DFT results

crystal & symmetry & system & experimental value & functional & remark & result \\
\hline
L12 FeNi3 & Pm-3m & - & volume 11.14 Å³/atom (diffraction) & r²SCAN+D3 & - & average volume per atom 11 Å³/atom \\
full-Heusler GaHfPd2 & - & - & - & vdW-DF3-opt2 & - & a-axis length 6.379 Å \\
double perovskite InNbO6Sr2 & P21/c & - & volume 13.35 Å³/atom (diffraction) & r²SCAN0 & - & average volume per atom 13 Å³/atom \\
GdC2 & I4/mmm & - & formation enthalpy -25 kcal/mol, or -0.361 eV/atom (298 K) & revPBE & - & E_f -0.2 eV atom⁻¹ \\
olivine-type GeMg2Se4 & - & based on the r2SCAN crystal structure & band gap 2.02 eV (orthorhombic, single crystal) & PBE0 & - & calculated smallest direct band-gap energy Eg,dir 3.25 eV \\
AsK3Se11Ta2 & Cc & cell and ions relaxed in r2SCAN+rVV10 & - & GLLB-SC & - & calculated smallest direct band-gap energy Eg,dir 2.24 eV \\
CsCl-type CsI & Pm-3m & - & shear modulus 7.37 GPa (CsCl type, 286 K, Hill average from single-crystal constants, ultrasonic pulse), Young's modulus 18 GPa, Poisson's ratio 0.27 (cubic, polycrystal, 293 K), C11 24.6 GPa (CsCl structure, 298 K, adiabatic), C12 6.67 GPa (single crystal, 300 K) & revTPSS & - & isotropic shear modulus 6.85 GPa; tensile modulus (isotropic) 16.8 GPa; polycrystalline Poisson's ratio ν 0.227; second-order elastic constant C11 21.9 GPa; second-order elastic constant C12 4.4 GPa; second-order elastic constant C13 4.4 GPa \\
LuRh2 Laves phase & - & - & - & BEEF-vdW, with its ensemble's spread & - & E_f -0.7 eV atom⁻¹ \\
BaO5Tm2Zn & Pnma & - & a = 12.258, b = 5.684, c = 7.01 Å (diffraction, on the paper's own axes) & revPBE+D3 & - & a-axis length 12.197 Å; cell parameter along the b axis 5.656 Å; lattice constant c 6.990 Å \\
O11Pr2Te4 & C2/c & - & volume 15.30 Å³/atom (diffraction) & HSEsol & - & average volume per atom 15 Å³/atom \\
beta1-Ni3Si & - & - & - & r²SCANh & - & bulk elastic modulus 247 GPa \\
BeTe & F-43m & - & - & vdW-DF3-opt2 & - & E_f -0.4 eV atom⁻¹ \\
wolframite-type MgO4W & P2/c & based on the r2SCAN crystal structure & refractive index 1.988 (at 633 nm, least principal value, prism coupler) & r²SCAN with independent particles and HSE06's gap, at long wavelengths & - & refractive index 2.10; birefringence 0.102 \\
alpha-AsMn & - & - & AsMn (Pnma): volume 16.73 Å³/atom (diffraction) & SCAN & - & average volume per atom 17 Å³/atom \\
1T-S2Zr & - & - & refractive index 3.14 (in the basal plane) & revPBE+D3 & of the electrons alone, at long wavelengths & refractive index 3.27; birefringence 0.781 \\
AuCl3 & P21/c & - & a = 6.57, b = 11.04, c = 6.44 Å (X-ray cell quoted from Acta Cryst. 11, on the paper's own axes) & r²SCAN+rVV10 & - & a-axis length 6.447 Å; cell parameter along the b axis 10.945 Å; lattice constant c 6.273 Å; crystallographic angle β 112.12 deg \\